Relaxed structures from a DFT study of interstitial Si in InSe (R3m)

They can include metastable forms and reference structures, such as a clean host or a free molecule. Learned potentials proposed many of the starting structures, and made any amorphous part.

A periodic cell (In24Se24Si), relaxed in r2SCAN+rVV10 with forces of up to 0.16 eV/Å left:
49
Lattice="-8.0384 2.3205 -8.4174 -2.0096 -8.1217 -8.4174 -10.048 1.1602 8.4174" pbc="T T T"
In -10.096 -5.767 -14.05
Se -10.028 -3.411 -12.817
Se -12.182 -2.53 -9.853
Se -6.08 -5.741 -9.753
Se -10.014 -5.895 -9.736
Se -8.223 -2.219 -9.725
In -8.107 -4.537 -8.524
In -6.149 -1.174 -8.504
In -10.371 -0.98 -8.486
In -2.038 -8.114 -8.431
In -16.052 -4.719 -8.398
In -12.006 -4.747 -8.419
In -13.815 -1.282 -8.137
In -8.102 -4.633 -5.753
In -9.704 -0.909 -5.76
In -3.973 -4.634 -5.745
In -6.299 -1.095 -5.736
In -16.095 -4.65 -5.613
In -11.995 -4.595 -5.637
In -13.929 -1.247 -5.386
Se -6.047 -5.76 -4.486
Se -4.156 -2.316 -4.46
Se -14.037 -5.785 -4.403
Se -10.009 -5.845 -4.396
Se -11.746 -2.28 -4.41
Se -6.077 1.158 -4.368
Se -16.091 -2.34 -4.318
Se -14.046 1.172 -4.349
Se -10.112 1.341 -4.289
Se -7.942 -2.514 -4.16
Si -6.057 -3.594 -2.954
Se -1.979 -1.009 -1.466
Se -12.015 -4.627 -1.318
Se -14.117 -1.161 -1.324
Se -10.046 -1.167 -1.314
Se -16.085 2.347 -1.28
Se -12.047 2.261 -1.257
Se -5.978 -1.362 -1.219
Se -7.892 -4.629 -1.141
In -14.067 -3.488 -0.103
In -3.978 0.035 -0.131
In -10.032 -3.466 -0.028
In -12.092 -0.064 -0.029
In -8.023 -0.072 -0.024
In -4.026 -0.108 2.669
In -9.998 -3.464 2.763
In -12.065 0.01 2.765
In -8.03 -0.039 2.762
Se -10.05 -1.152 4.043
